First-principles data

r²SCAN+D3(BJ) run on ZnAl2Se4 (R-3m), +1% biaxial strain in the (0001) plane finished: volume = 24 Å³ per atom [experimental value: unstrained ZnAl2Se4 (I-4): volume 23.58 Å³/atom (diffraction)]
optB88-vdW run on TaRh₂Al (P4/mmm), -2% uniaxial strain along [110] finished: calculated band gap = 0.0 eV
PBEsol run on CoRuNi₂ (Pm) finished: volume = 11 Å³ per atom
HSE06 run on Pt3AgIn2 (P4/mmm) finished: density of states within about 0.2 eV of the Fermi level = 0.294 states/eV per atom
r2SCAN run on NbSn2 (Fddd), at 4 GPa finished: density of states within about 0.4 eV of the Fermi level = 0.480 states/eV per atom
r2SCAN run on Ga₅Al₂P₃Sb₄ (R3m) finished: formation energy = -0.3 eV per atom
HSE06@PBE run on Cd₄SnSiO₈ (P2/m), at 1.5 GPa finished: calculated smallest direct gap = 2.313 eV
MACE-MPA-0 (machine-learned potential) run on Al₃BP₃Sb (Amm2) finished: formation energy = -0.3 eV per atom
MS-PBEl run on Cu₂MnAlO₄ (P3̄m1) finished: density of states within about 0.2 eV of the Fermi level = 0.259 states/eV per atom, spin polarisation near the Fermi level = 100 %, largest spin moment on one atom = 3.757 μB
vdW-DF-cx run on TiCo2Al5 (I4/mmm) finished: density of states within about 0.2 eV of the Fermi level = 0.528 states/eV per atom
TPSS run on Hf2IrRhPd2Ga2 (P-4m2) finished: calculated band gap = 0.0 eV
HSE06 run on zinc fluorotitanate (Fm3̄m), at 12 GPa finished: lattice constant a = 7.537 Å, density = 3.525 g/cm³, mean distance to the nearest neighbour = 1.842 Å, shortest distance from Zn to its first shell of neighbours = 1.941 Å, longest distance from Zn to its first shell of neighbours = 1.941 Å, change in volume = -9.633 %
HSE06 run on Cd2Zn3SeSTe3 (Cm), Cm order with 56% unlike pairs finished: calculated band gap = 1.0 eV
r2SCAN run on Ta₅WNb₆ (Immm) finished: volume = 18 Å³ per atom
HSE06 run on H₄MnAs₃NS₆ (R3), +2.25% biaxial strain in the (0001) plane (remark: doubtful) finished: hole mass (harmonic mean over directions) = 3.133 m_e
PBEsol run on Sc₃TiPd₄ (I4/mmm) finished: formation energy = -0.8 eV per atom
PET-MAD-S 1.6 (machine-learned potential) run on CsLaPbF6 (P3), P3 order with 60% unlike pairs finished: volume = 17 Å³ per atom
PBEsol run on SrAuAs (P-6m2) finished: density of states within about 0.2 eV of the Fermi level = 0.163 states/eV per atom
MACE-MPA-0 (machine-learned potential) run on TaWMo3 (Cm), -1.2% biaxial strain in the (001) plane finished: energy relative to the unstrained cell = 6.140 meV/atom, mean in-plane stress, positive in tension = -5.145 GPa
r2SCAN run on InAl₂NSb₂ (Cm) finished: volume = 23 Å³ per atom
r2SCAN run on Sr₄MgZn₃Ge₄ (Pmm2) finished: density = 4.735 g/cm³, mean distance to the nearest neighbour = 2.800 Å
rSCAN run on Sr₄Hf₃O₁₀ (I4/mmm), at 10 GPa finished: hole mass (harmonic mean over directions) = 1.331 m_e
r2SCAN run on NaRhAs (P2₁3) finished: formation energy = -0.4 eV per atom
r2SCAN run on ZnSbP (P3m1) finished: formation energy = 0.1 eV per atom
LDA run on SnHgSe₂, two-dimensional (2D) nanosheet (remark: doubtful) finished: ionization potential = 5.0 eV
PET-OMat-S (machine-learned potential) run on PbGe₂Se₃ (P2₁/m) (remark: without LO-TO splitting) finished: highest zone-center phonon frequency = 187 cm⁻¹
HSE06 run on Rh₅NiCu₄ (P3m1), on the lattice of Co5NiCu4 finished: density of states within about 0.2 eV of the Fermi level = 0.701 states/eV per atom
r2SCAN run on PdAu₂ (C2/m), -2.4% uniaxial strain along [010] (remark: doubtful) finished: energy relative to the unstrained cell = 1.758 meV/atom
PBEsol run on MnPd11 (Immm), spins ferromagnetic finished: lattice constant a = 3.865 Å, lattice constant b = 7.747 Å, lattice constant c = 11.60 Å, density = 11.72 g/cm³, mean distance to the nearest neighbour = 2.707 Å
PBEsol run on IrGa2Al6 (P-62m) finished: elastic constant C33 = 105.6 GPa, elastic constant C44 = 37.45 GPa, Poisson's ratio (Hill average) = 0.299, longitudinal speed of sound in a polycrystal = 5.205 km/s, transverse speed of sound in a polycrystal = 2.787 km/s, elastic Debye temperature = 365.0 K
PBEsol+DMFT run on CoPd₅ (R32) finished: largest lasting moment of a d shell in the paramagnet = 1.949 μB, largest instantaneous moment of a d shell = 2.057 μB
MS1 run on Cu₄As₆N₁₂O (I4̄3m), at 12 GPa finished: net magnetic moment = 0.2 μB per atom